## MgPtVO4 (Imma)
r2SCAN results
net magnetic moment: 0.29 μB/atom

## Fe2Co2Pd (I4mm)
MACE-MPA-0 (machine-learned potential) results
remark: doubtful: it relaxed to a cell whose proportions differ from the given one's by over 8%
volume: 12.5 Å³/atom

## InGa2AlO6 (R3), +1% uniaxial strain along [1-100]
PBEsol results
energy relative to the unstrained cell: 0.752 meV/atom
uniaxial stress, positive in tension: 2.529 GPa

## CdMnTe2 (P4/mmm)
LDA results
remark: not the ground state
density of states within about 0.2 eV of the Fermi level: 0.368 states/eV per atom
mean Fermi velocity: 5.425 10⁵ m/s
spin polarisation near the Fermi level: 8.32 %
shear modulus (Hill average): 28.25 GPa
Young's modulus (Hill average): 73.50 GPa
largest spin moment on one atom: 4.272 μB

## beta-MoGe2, -0.5% biaxial strain in the (001) plane
LDA results
density of states within about 0.2 eV of the Fermi level: 0.284 states/eV per atom
mean Fermi velocity: 3.987 10⁵ m/s

## Mg4VN4 (P-43m)
PBE results
density of states within about 0.2 eV of the Fermi level: 0.321 states/eV per atom
spin polarisation near the Fermi level: 99.91 %
largest spin moment on one atom: 0.818 μB

## Ca7MnPt2O12 (R32)
PBE+U results
largest spin moment on one atom: 4.580 μB

## Sc5InN6 (Cmmm), -0.75% biaxial strain in the (100) plane
PBE results
longest distance from In to its first shell of neighbours: 2.339 Å
strain normal to the (100) plane: 0.494 %

## L12-ordered CoNi3
r2SCAN results
net magnetic moment: 1.04 μB/atom
expt.: CoNi3 (Fm-3m): saturation moment per atom 0.9 μB (extrapolated to 0 K and infinite field, magnetic induction)

## rutile GeO2, +1.5% biaxial strain in the (001) plane
PBE results
remark: doubtful
static dielectric constant: 17.3
expt.: unstrained GeO2 (P42/mnm): static permittivity 14.5 (single crystal, in the basal plane, infrared reflectance)

## AlNb2 (P6_3/mmc)
PBE results
density of states within about 0.2 eV of the Fermi level: 0.739 states/eV per atom

## AuCoAs2 (P-3m1), +3% biaxial strain in the (10-10) plane
WC results
volume: 16.8 Å³/atom

## SrCaTi2O6 (P4/mmm)
LDA results
remark: doubtful: it includes the strain energy of another functional's geometry
formation energy: -3.63 eV/atom

## TiW (Cmmm), -1% biaxial strain in the (001) plane
LDA results
density of states within about 0.2 eV of the Fermi level: 1.387 states/eV per atom
mean Fermi velocity: 4.120 10⁵ m/s

## Fe2CoCu (Pmmm)
PBEsol results
volume: 11.0 Å³/atom

## wurtzite AlN (P63mc), -1.2% uniaxial strain along [0001]
PBEsol results
static dielectric constant: 8.6
expt.: unstrained AlN (P63mc): static permittivity 8.7 (ceramic, at 1 MHz)